Within DFT-HSE06, copper metavanadate [P-1, No. 2] (+2% uniaxial strain along [001], other dimensions held) (remark: doubtful) is found to have an electron effective mass m* of 2.34 m_0.
Sc2Ir4SnGe [P4/nmm] was studied in HISS, where its V/N equals 16 Å3/atom.
Within DFT-PBEsol, NbMoO5 [Pmma, No. 51] (on the lattice of IrMoO5) is found to have an average DOS within approximately ±0.4 eV of the Fermi level of 0.267 states/eV per atom.
Within DFT-HSE06, ScLuO3 [R-3c, No. 167] (on the lattice of YLuO3) is found to have a calculated electronic band gap of 4.3 eV.
Al3B3N5P [Cm, No. 8] was studied in DFT (LDA), where its heat of formation equals -0.9 eV/atom.
Within DFT-PBEsol, PtCo5 [P-62m] is found to have a bulk modulus K of 248 GPa.
Within DFT-r2SCAN, Sn5S2SeTe2 [R-3m, No. 166] is found to have a V/N of 28 Å3/atom.
Within mBJ, MgAlInSiO6 [R3] (remark: doubtful) is found to have a hole effective mass (harmonic mean over directions) of 2.721 m_0.
Within DFT-PBEsol, Ni2Nb2Si3Ge [P4mm, No. 99] (remark: doubtful: the cell is unstable against strain in DFT) is found to have a C11 of 147.8 GPa, a C12 of 219.2 GPa, a C13 of 161.6 GPa, a C33 of 204.0 GPa and a C44 of 29.69 GPa.
Ti4CoAu3 [P4/mmm, No. 123] was studied in DFT-PBEsol, where its average DOS within approximately ±0.2 eV of the Fermi level equals 1.248 states/eV per atom, its spin polarisation of the electronic states near the Fermi level equals 4.69 % and its max. atomic spin moment ms equals 0.471 μB.
TiNiPt2AlGa [Pmm2, No. 25] (Pmm2 order with 0% unlike pairs) was studied in MACE-MPA-0 (machine-learned potential), where its V/N equals 14 Å3/atom.
CrPd2Ag [P4/mmm, No. 123] (at 16 GPa) was studied in PBEsol+SOC, where its average DOS within approximately ±0.2 eV of the Fermi level equals 0.732 states/eV per atom, its max. atomic spin moment ms equals 3.107 μB and its magnitude of the largest atomic orbital magnetic moment equals 0.015 μB.
Na3Cl2Br [P-3m1, No. 164] was studied in DFT-PBEsol, where its electron effective mass m* equals 0.36 m_0.
Within DFT-PBEsol, InGe2Te3 [Immm, No. 71] is found to have a heat of formation of -0.1 eV/atom.
Within rev-vdW-DF2, InSiTe3 [P-31m, No. 162] (+1% biaxial strain in the (0001) plane) is found to have a calculated electronic band gap of 0.2 eV.
V4MoSi3 [I4/mcm, No. 140] (on the lattice of Nb4MoSi3) was studied in DFT-PBEsol, where its average DOS within approximately ±0.4 eV of the Fermi level equals 0.903 states/eV per atom.
Within DFT-r2SCAN, Ti6In2O [Fm-3m, No. 225] is found to have a heat of formation of -0.8 eV/atom.
Si2H12B2N2 [P2_1/c, No. 14] was studied in GW (G0W0 from r2SCAN), where its calculated minimum direct band gap equals 6.812 eV.
MgCr5Se8 [F-43m, No. 216] was studied in DFT-r2SCAN, where its V/N equals 22 Å3/atom.
Within DFT-HSE06, Ba2ScBiO6 [P4/mmm, No. 123] (P4/mmm order with 67% unlike pairs) is found to have a calculated electronic band gap of 2.1 eV.
Within MACE-MPA-0 (machine-learned potential), SrGeS3 [Pm-3m, No. 221] is found to have a modulus of rigidity (Hill average) of 23.43 GPa, a Hill-averaged Young's modulus of 61.69 GPa, a C11 of 111.6 GPa, a C12 of 28.19 GPa, a C44 of 15.60 GPa and a Hill-averaged Poisson ratio of 0.316.
MgLaIrGe2 [I-4m2] (+2.4% uniaxial strain along [001]) was studied in DFT-r2SCAN, where its average transverse strain equals -0.694 %.
Within PET-OMat-S (machine-learned potential), Cs4RbKP2 [P-62m, No. 189] is found to have a V/N of 45 Å3/atom.
LaTiP2 [R-3m] was studied in PET-OMat-S (machine-learned potential), where its heat of formation equals -1.3 eV/atom.
Within PET-MAD-S 1.6 (machine-learned potential), HfWTi3C5 [R3m, No. 160] is found to have a V/N of 11 Å3/atom.
V3Ru4Zn [R-3m, No. 166] was studied in DFT-PBEsol, where its average DOS within approximately ±0.2 eV of the Fermi level equals 0.590 states/eV per atom, its modulus of rigidity (Hill average) equals 115.8 GPa, its Hill-averaged Young's modulus equals 303.3 GPa, its C11 equals 421.2 GPa, its C12 equals 187.2 GPa and its C13 equals 187.8 GPa.
Ag6ZnGa [P-6m2, No. 187] was studied in DFT-r2SCAN, where its average DOS within approximately ±0.2 eV of the Fermi level equals 0.311 states/eV per atom.
PdNbSe [P2_13, No. 198] (on the lattice of PdSbSe) was studied in rSCAN, where its average DOS within approximately ±0.4 eV of the Fermi level equals 1.065 states/eV per atom.
Within HSE06+BSE, β-germanium nitride is found to have a real part of the complex refractive index at 589 nm with excitonic effects of 2.206. As measured, Ge3N4 (Fd-3m) has a refractive index of 2.4 (Brillouin scattering combined with laser ultrasonics).
Within DFT-HSE06, Pb4SSe2Te [Fmmm, No. 69] (remark: doubtful: it includes the strain energy of another functional's geometry) is found to have a total energy with respect to the I-4m2-ordered phase of -7.198 meV/atom.
Sn3MgO4 [Amm2, No. 38] was studied in DFT-r2SCAN, where its hole effective mass (harmonic mean over directions) equals 0.780 m_0.
tetragonal barium molybdate (-1.5% biaxial strain in the (001) plane) was studied in DFT-r2SCAN, where its V/N equals 17 Å3/atom. In experiments on unstrained BaMoO4 (I41/a), the volume is 16.67 Å³/atom (298 K, diffraction).